CdPbSSe (space group R3m) was studied in GGA-PBEsol, where its volume equals 23.7 Å³/atom.

TiMoSi4 (space group F222) was studied in SevenNet-l3i5 (machine-learned potential), where its volume equals 14.0 Å³/atom.

In experiments on TiCrP (P-62m), the volume is 12.96 Å³/atom (diffraction). Within GGA-PBE, TiCrP (space group P-62m) is found to have a volume of 12.8 Å³/atom.

In the lab, SrCl2 (Fm-3m) shows a volume of 28.23 Å³/atom (diffraction). SrCl2 (strontium dichloride) (space group Pnnm) was studied in PET-OMAD-S+D3(BJ) (machine-learned potential), where its volume equals 31.5 Å³/atom.

Within PET-OMat-S (machine-learned potential), AuCo2NiSn4 (space group P2/m) is found to have a volume of 18.7 Å³/atom.

NaBaPdH3 (space group P63/mmc) was studied in GGA-PBEsol, where its volume equals 15.7 Å³/atom.

Zn2SSe (space group R3m) was studied in GGA-PBE, where its volume equals 21.9 Å³/atom.

Experiment gives NaTaO3 (Pnma) a volume of 11.74 Å³/atom (diffraction). Within PET-OMAD-S (machine-learned potential), orthorhombic sodium metatantalate (space group Pnma) is found to have a volume of 11.8 Å³/atom.

Within GGA-PBE, RhCo2 (space group P-3m1) is found to have a volume of 12.3 Å³/atom.

Within GGA-PBEsol, Cs2InAlBr4Cl2 (space group I4/mmm) is found to have a volume of 33.0 Å³/atom.

CrTiHfN3 (space group Imm2) was studied in GGA-PBEsol, where its volume equals 9.9 Å³/atom.

When HfGeO4 (I41/a) is measured, the volume is 10.34 Å³/atom (diffraction). Within MACE-MPA-0 (machine-learned potential), HfGeO4 (hafnium germanate) (space group Fmmm) is found to have a volume of 26.5 Å³/atom.

Within GGA-PBEsol, Sn2ZnO3 (space group C2/m) is found to have a volume of 16.0 Å³/atom.

Within GGA-PBEsol, MgSnN2 (magnesium tin nitride) (space group P3m1) is found to have a volume of 14.0 Å³/atom.

In the lab, Ni (Fm-3m) shows a volume of 10.94 Å³/atom (diffraction). Within EAM (force field), hcp nickel is found to have a volume of 11.0 Å³/atom.

Within PET-OMat-S+D3(BJ) (machine-learned potential), LiSiNO (space group Pca21) is found to have a volume of 9.7 Å³/atom.

HfSn3Ge2Si2O16 (space group P1) was studied in GGA-PBEsol, where its volume equals 17.3 Å³/atom.

Experiment gives GeO2 (P42/mnm) a volume of 9.20 Å³/atom (diffraction). Within MACE-MPA-0 (machine-learned potential), alpha-cristobalite germanium(IV) oxide is found to have a volume of 16.1 Å³/atom.

When PbSb2O6 (P-31m) is measured, the volume is 14.54 Å³/atom (diffraction). Within r2SCAN meta-GGA, rosiaite (lead metaantimonate) is found to have a volume of 14.7 Å³/atom.

Within GGA-PBE, SiTe2 (silicon ditelluride) (space group I-42d) is found to have a volume of 35.2 Å³/atom.

In experiments on BaSe (Fm-3m), the volume is 35.94 Å³/atom (diffraction). Within r2SCAN meta-GGA, rock-salt barium monoselenide (space group Fm-3m) is found to have a volume of 36.7 Å³/atom.

Within MACE-MPA-0 (machine-learned potential), Sc2Si3N4O3 (space group P-421m) is found to have a volume of 11.4 Å³/atom.

ZnCdGe2As4 (space group I-4) was studied in r2SCAN meta-GGA, where its volume equals 23.8 Å³/atom.

When BN (F-43m) is measured, the volume is 5.91 Å³/atom (diffraction). cubic boron nitride was studied in DFT-LDA, where its volume equals 5.8 Å³/atom.

Mg3ICl5 (space group P31m) was studied in r2SCAN+D3(BJ), where its volume equals 24.8 Å³/atom.

ZrTiN2 (space group R-3m) was studied in GGA-PBE, where its volume equals 10.9 Å³/atom.

Within GGA-PBEsol, Si2GeSn (space group Cm) is found to have a volume of 19.0 Å³/atom.

Within Stillinger-Weber (force field), CdZnSe2 (space group R3m) is found to have a volume of 25.1 Å³/atom.

Within GGA-PBE, L10 MnGa (space group P4/mmm) is found to have a volume of 13.5 Å³/atom.

CaPdAuSi2 (space group F222) was studied in PET-MAD-S 1.6 (machine-learned potential), where its volume equals 18.0 Å³/atom.

Within SevenNet-0 (machine-learned potential), Sn6Ge8Si5C (space group Pm) is found to have a volume of 24.6 Å³/atom.

Al3InN4 (space group C2/m) was studied in MACE-MPA-0 (machine-learned potential), where its volume equals 9.6 Å³/atom.